Simulation summary

| Compound | Symmetry | System | Theory | Remark | Result | expt. |
|---|---|---|---|---|---|---|
| Hf3Si3N8 | C2 | - | DFT-PBE | doubtful | reciprocal of the direction-averaged inverse hole effective mass 1.435 m0 | - |
| 15R-SiC | - | +0.5% biaxial strain parallel to (0001) | PET-OMat-S (machine-learned potential) | - | strain energy per atom 0.932 meV atom⁻¹; average of the two in-plane principal stresses (tension taken as positive) 2.817 GPa | - |
| ordered W0.5Mo0.5S2 | P-6m2, #187 | - | PET-OMAD-S+D3(BJ) (machine-learned potential) | - | lowest ω_opt(Γ) (< 0 if imaginary) 37.54 cm-1 | - |
| Hf5SnN6 | C2/m, #12 | (010)-plane biaxial strain: +2.4%, cell clamped out of plane | DFT-PBEsol | - | mean nearest-neighbour (NN) spacing 2.246 angstrom; minimum first-shell coordination distance d_min of Hf 2.203 angstrom; maximum first-shell Hf–neighbour separation r_max 2.366 angstrom | - |
| ordered AlP0.4As0.4Sb0.2 | I-4m2, #119 | - | HSE06+D3(BJ) | - | calculated band gap Eg 1.6 eV | - |
| alpha-BiB3O6 | C2, #5 | - | PET-MAD-S 1.6 (machine-learned potential) | doubtful: it relaxed to a cell whose proportions differ from the given one's by over 8% | lowest ω_opt(Γ) (< 0 if imaginary) 133.9 cm-1 | - |
| ZrTaVSi6 | P2 | +0.75% uniaxial strain along [010] | DFT-r2SCAN | - | unit cell dimension a 4.745 angstrom; b-axis lattice constant 6.629 angstrom; c lattice constant 4.789 angstrom; D_calc 6.215 g cm⁻³; mean nearest-neighbour (NN) spacing 2.552 angstrom; minimum first-shell coordination distance d_min of V 2.530 angstrom | - |
| PbBiScTe4 | I-4m2, #119 | - | PET-MAD-S 1.6 (machine-learned potential) | without LO-TO splitting | maximum zone-center phonon frequency (no LO-TO splitting) 230 cm-1 | - |
| RbOH | Cmcm | +1% biaxial strain in the (001) plane | revPBE | doubtful: it relaxed to a cell whose proportions differ from the given one's by over 8%; without LO-TO splitting | maximum zone-center phonon frequency (no LO-TO splitting) 3602 cm-1 | - |
| In2Al3N2As3 | R3m, #160 | - | DFT-r2SCAN | - | D_calc 4.787 g cm⁻³; mean nearest-neighbour (NN) spacing 2.242 angstrom; unit cell dimension a 3.784 angstrom; c lattice constant 47.29 angstrom; average of the 4 shortest interatomic distances from the N site 2.196 angstrom | - |
| Si2CGe | R3m | -3% uniaxial strain along [0001] | DFT-PBE | - | unit cell dimension a 3.484 angstrom; c lattice constant 17.45 angstrom; D_calc 3.824 g cm⁻³; mean nearest-neighbour (NN) spacing 2.035 angstrom; minimum first-shell coordination distance d_min of Ge 2.274 angstrom; maximum first-shell Ge–neighbour separation r_max 2.350 angstrom | - |
| orthorhombic perovskite BaTiO3 | - | +1.2% biaxial strain parallel to (100) | GW (G0W0 from PBEsol) | - | calculated smallest direct gap 4.820 eV | unstrained BaTiO3 (tetragonal, P4mm): smallest direct gap 3.05 eV (single crystal, 298 K, from k^2 extrapolation, optical absorption edge) |
| NaAs | F-43m | - | DFT-PBEsol | - | cell volume per atom 34 Å³ per atom | - |
| SbPbBiO6 | P312 | - | DFT-PBE | - | me* 0.44 m0 | - |
| ZrFe6Si6 | Cmmm, #65 | +0.75% [1-100] uniaxial strain | DFT-PBE | doubtful | density of states within about 0.4 eV of the Fermi energy 0.811 states/eV per atom; maximum local spin moment 1.403 Bohr magnetons; strain energy per atom 0.630 meV atom⁻¹; uniaxial stress (tension positive) 2.090 GPa | - |
| InGaO3 | P6_3/mmc, #194 | +1.6% biaxial strain parallel to (0001) | DFT-PBE | - | cell volume per atom 12 Å³ per atom | unstrained InGaO3 (P63/mmc): volume 11.42 Å³/atom (diffraction) |
| Si3CGe2 | P3m1, #156 | +0.75% biaxial strain parallel to (0001) | DFT-PBEsol | - | unit cell dimension a 3.670 angstrom; c lattice constant 9.086 angstrom; D_calc 3.785 g cm⁻³; mean nearest-neighbour (NN) spacing 2.158 angstrom; minimum first-shell coordination distance d_min of C 1.904 angstrom; maximum first-shell C–neighbour separation r_max 1.904 angstrom | - |
| LaPtSn | P-62m, #189 | - | PET-OMat-S (machine-learned potential) | - | heat of formation -1.1 eV/atom | - |
| InOCl | - | two-dimensional structure, biaxial strain ε∥ = -1.2% | optB88-vdW | - | ionisation energy 7.8 eV | - |
| WSe2 | Pnma, #62 | - | DFT (LDA) | - | cell volume per atom 20 Å³ per atom | WSe2 (P63/mmc): volume 20.26 Å³/atom (diffraction) |
| cubic SrF2 | Fm-3m, #225 | (110)-plane biaxial strain: +1.6%, cell clamped out of plane | PBE+D3(BJ) | doubtful | reciprocal of the direction-averaged inverse hole effective mass 2.198 m0 | - |
| BaSr2Mn3O9 | P-3m1 | - | DFT-PBEsol | not the ground state | maximum local spin moment 2.631 Bohr magnetons | - |
| WSbBi | Pmn2_1, #31 | - | DFT-PBE | - | heat of formation 0.6 eV/atom | - |
| Sr2OF2 | Cmmm | - | LAK | - | calculated smallest direct gap 3.348 eV | - |